First-principles data

When a substitutional Ca impurity at the Ba site in BaGa<sub>3</sub>Al<sub>4</sub> (P4/mmm) (1-in-4 replacement) is calculated with hybrid DFT (HSE06), the density of states N(E) averaged over approximately E<sub>F</sub> ± 0.4 eV is 0.222 states/eV per atom.
When Mg<sub>2</sub>Y<sub>3</sub>Au<sub>2</sub>AgIn(110) (Amm2) (3.8 Å thin film) is calculated with DFT-PBEsol, the workfunction is 3.33 eV.
When a sheet of Al3B5N5P3 (Cm) (1 layer) is calculated with rVV10 (remark: doubtful), the EA is 3.96 eV.
When C substituting for N (6-fold site) in SrN (C2/m) (1 in 16) is calculated with DFT (r2SCAN), the unit-cell parameter a is 13.51 angstrom, the length of lattice vector b is 3.793 angstrom, the c is 6.794 angstrom, the ⟨d<sub>NN</sub>⟩ (dopant site, 6-fold coordination) is 2.692 angstrom and the ΔV<sub>atom</sub>/V<sub>atom</sub> is 1.033 %.
We ran SevenNet-0 (machine-learned potential) on Ba2RuO2Se2 (C2/m) and found that its cell volume per atom is 23.1 Å³ per atom.
When a neutral Au vacancy defect in Ti<sub>2</sub>MoAu (Fm-3m) (32-site supercell) is calculated with HSE12s, the density of states N(E) averaged over approximately E<sub>F</sub> ± 0.4 eV is 0.576 states/eV per atom.
We ran DFT-PBEsol on LaAuAl(100) (Imm2) (9.2 Å thin film) and found that its workfunction is 3.53 eV.
When MgO (P63mc) is calculated with rigid-ion Morse (force field), the cell volume per atom is 12.1 Å³ per atom. As measured, MgO (Fm-3m) has a volume of 9.34 Å³/atom (diffraction).